Calculated properties

1. MgLa₂ZrO₆ (C2/m, monoclinic): DFT-PBEsol volume per atom 13 Å³ per atom
2. LaRh₃Al₂ (P6/mmm, hexagonal): GAM lowest zone-centre optic mode frequency (negative when imaginary) 47.95 cm-1
3. Na2CdThTe4 (P2/m): DFT-r2SCAN (remark: doubtful: two programs disagree under PBEsol) electron band mass 0.56 mₑ
4. HfSi₂C₃ (Pmm2, orthorhombic): DFT-PBEsol G_Hill 68.50 GPa, aggregate Young's modulus Y (VRH) 183.4 GPa, Poisson's ratio (Hill) 0.338, longitudinal sound velocity vl (polycrystalline) 6.710 km s⁻¹, transverse wave speed cT in a polycrystalline solid 3.317 km s⁻¹
5. HfTa₂W₃ (P3̄m1, trigonal): DFT-HSE06 calculated band gap 0.0 eV
6. In₄P₂AsSb (P3m1, trigonal), -3% biaxial strain in the (0001) plane: vdW-DF2 (remark: without LO-TO splitting) maximum zone-center phonon frequency (no LO-TO splitting) 279 cm-1
7. Sb₃Al₂PAs₄ (R3m, rhombohedral): DFT-r2SCAN theoretical density 4.233 g/cm^3, mean nearest-neighbour distance 2.553 Å, a-axis length 3.944 Å, c 65.51 Å, average distance from the Sb site to its 4 nearest neighbors 2.924 Å
8. ZrGeO₄ (C2/m, monoclinic): SevenNet-0 (machine-learned potential) heat of formation -2.5 eV/atom
9. Al₃GaSb₂Bi₂ (Fmm2, orthorhombic), -2% uniaxial strain along [010]: DFT-PBEsol (remark: doubtful: the gap is so narrow that the bands may be crossed or inverted) calculated smallest direct gap 0.066 eV
10. Hf₂S₃Se (Pm, monoclinic), -0.75% biaxial strain in the (100) plane: rVV10 energy relative to the unstrained structure 1.275 meV atom⁻¹, mean in-plane normal stress in the tension-positive convention -1.170 GPa
11. rhombohedral Al₄C₃, +2% biaxial strain in the (10-10) plane: PET-OMAD-S (machine-learned potential) volume per atom 12 Å³ per atom [measured: unstrained Al4C3 (R-3m): volume = 11.42 Å³/atom (diffraction)]
12. InGa₇Se₆S₂ (P3m1, trigonal): rVV10 directional harmonic mean hole mass ⟨1/mh*⟩⁻¹ 0.128 mₑ, G_Hill 17.42 GPa, aggregate Young's modulus Y (VRH) 44.11 GPa, elastic tensor component C11 85.01 GPa, elastic tensor component C12 24.79 GPa